{"compound": "Rb3Li4Mg4H5F10", "space_group": "Amm2", "method": "r2SCAN+rVV10", "shear modulus [GPa]": 46, "E-modulus [GPa]": 109}
{"compound": "Li4TaNb3O12", "space_group": "R3", "method": "r²SCAN", "shear modulus [GPa]": 72, "E-modulus [GPa]": 181}
{"compound": "Sr2Pr3As4Br", "space_group": "R-3m", "method": "r2SCAN+rVV10", "shear modulus [GPa]": 35, "E-modulus [GPa]": 85}
{"compound": "Ni3Be4Si2", "space_group": "R3m", "method": "PBEsol", "shear modulus [GPa]": 66, "E-modulus [GPa]": 175}
{"compound": "Mg5Al16O3", "space_group": "I4/mmm", "method": "PBEsol", "shear modulus [GPa]": 37, "E-modulus [GPa]": 96}
{"compound": "Zr3N4", "space_group": "Cmmm", "lab value": "Zr3N4 (Pnma): Young's modulus 171.5 GPa (film, mean of five paired hardness and modulus readings)", "method": "r²SCAN", "shear modulus [GPa]": 133, "E-modulus [GPa]": 325}
{"compound": "Sc2ZrN3", "space_group": "I4/mmm", "method": "r²SCAN", "shear modulus [GPa]": 177, "E-modulus [GPa]": 423}
{"compound": "wurtzite ZnSe", "lab value": "ZnSe (F-43m): shear modulus 29.1 GPa; ZnSe (cubic, F-43m): Young's modulus 67.2 GPa", "method": "r2SCAN+rVV10", "shear modulus [GPa]": 29, "E-modulus [GPa]": 77}
{"compound": "Li3Pt4Ge", "space_group": "Im-3m", "method": "r²SCAN", "shear modulus [GPa]": 69, "E-modulus [GPa]": 180}
{"compound": "Lu3AsSeS", "space_group": "Imm2", "method": "r²SCAN", "shear modulus [GPa]": 56, "E-modulus [GPa]": 140}
{"compound": "Cs2ThNi6P6", "space_group": "I4/mmm", "method": "r²SCAN", "shear modulus [GPa]": 36, "E-modulus [GPa]": 90}
{"compound": "Ba2HfTiO6", "space_group": "Fm-3m", "method": "r²SCAN", "shear modulus [GPa]": 112, "E-modulus [GPa]": 277}
{"compound": "SrPbCu4O4", "space_group": "P-1", "method": "r2SCAN+U", "shear modulus [GPa]": 14, "E-modulus [GPa]": 39}
{"compound": "Mn4Ga3Ge", "space_group": "I4/mmm", "method": "r²SCAN", "shear modulus [GPa]": 64, "E-modulus [GPa]": 157}
{"compound": "Al2SiCN2", "space_group": "Cmc21", "method": "r²SCAN", "shear modulus [GPa]": 148, "E-modulus [GPa]": 360}
{"compound": "MgAl2GeN4", "space_group": "I-42m", "method": "r²SCAN", "shear modulus [GPa]": 109, "E-modulus [GPa]": 275}
{"compound": "MgAg2Sb", "space_group": "I4/mmm", "method": "r²SCAN", "shear modulus [GPa]": 13, "E-modulus [GPa]": 36}
{"compound": "Nb3Si2B2", "space_group": "Immm", "method": "r²SCAN", "shear modulus [GPa]": 138, "E-modulus [GPa]": 344}
{"compound": "W2ReC3", "space_group": "P63/mmc", "method": "r²SCAN", "shear modulus [GPa]": 316, "E-modulus [GPa]": 754}
{"compound": "YAg3", "space_group": "Pmmn", "method": "r²SCAN", "shear modulus [GPa]": 25, "E-modulus [GPa]": 69}
{"compound": "α-CuMoO4", "space_group": "P-1", "method": "r2SCAN+U", "shear modulus [GPa]": 26, "E-modulus [GPa]": 70}
{"compound": "ZnSc4N3", "space_group": "P63/mmc", "method": "r²SCAN", "shear modulus [GPa]": 75, "E-modulus [GPa]": 191}
{"compound": "Mn23SbO48", "space_group": "Cmmm", "method": "r2SCAN+U", "shear modulus [GPa]": 119, "E-modulus [GPa]": 307}
{"compound": "BiSbTe2Se", "space_group": "R3m", "method": "r2SCAN+rVV10", "shear modulus [GPa]": 20, "E-modulus [GPa]": 50}